PBEsol+SOC predicts that TiCo4Al3 (#139) (at 9 GPa) has a calculated band gap of 0.00 eV. HSEsol predicts that NaScSe2 (#156) has a calculated band gap of 2.42 eV. MACE-MPA-0 (machine-learned potential) gives Ni3AuCu2Sb2 (#38) a bulk modulus of 112 GPa. SevenNet-0 (machine-learned potential) predicts that Fe5Ga2Si (#139) (+1.5% biaxial strain in the (001) plane, other dimensions held) has an energy relative to the unstrained cell of 5.751 meV/atom and a mean in-plane stress, positive in tension of 5.039 GPa. r²SCAN gives hexagonal Laves phase Mn2Co3Ge (-1% biaxial strain in the (11-20) plane) a strain normal to the (11-20) plane of 0.689 %. r²SCAN+rVV10 gives CoPtCu6 (#187) (on the lattice of CoPtNi6) a density of states within about 0.2 eV of the Fermi level of 0.519 states/eV per atom, a spin polarisation near the Fermi level of -39.06 % and a largest spin moment on one atom of 1.848 μB. HSE gives WMoO6 (#160) (-1.5% biaxial strain in the (0001) plane) (remark: doubtful) a hole mass (harmonic mean over directions) of 1.565 m_e. WC gives ZnNiO2 (#160) (spins up-down-up-down) a density of states within about 0.4 eV of the Fermi level of 0.712 states/eV per atom, a largest spin moment on one atom of 1.288 μB and an energy relative to the parallel start of 111.2 meV per Ni atom. DD-r²SCANH predicts that Bi2Si2O7 (C2/m) has a calculated smallest direct gap of 4.370 eV. GGA-PBEsol gives Hg3ZnS2Se2 (#35) (remark: doubtful: two programs disagree under PBEsol) an extinction coefficient at 589 nm of 0.985. HSE06+D3 gives C4H12Br4FeP (#216) (at 1.5 GPa) a calculated band gap of 3.01 eV. GGA-PBEsol gives Pt5Ga3 (#55) a volume of 14.7 Å³/atom. Experimentally, Pt5Ga3 (Cmmm) has a volume of 14.74 Å³/atom (diffraction). r²SCAN predicts that PbZnSSe (P63mc) has an electron effective mass of 0.99 m_e. MS-PBEl predicts that Ca3Tl4Al2 (#12) has a formation energy of -0.30 eV/atom. GGA-PBEsol predicts that Cu2Cr3TaS8 (#166) (remark: not the ground state) has a formation energy of -0.75 eV/atom. r²SCAN predicts that Hg4ZnSe4Te (Imm2) (-2% biaxial strain in the (001) plane) has a volume of 29.0 Å³/atom.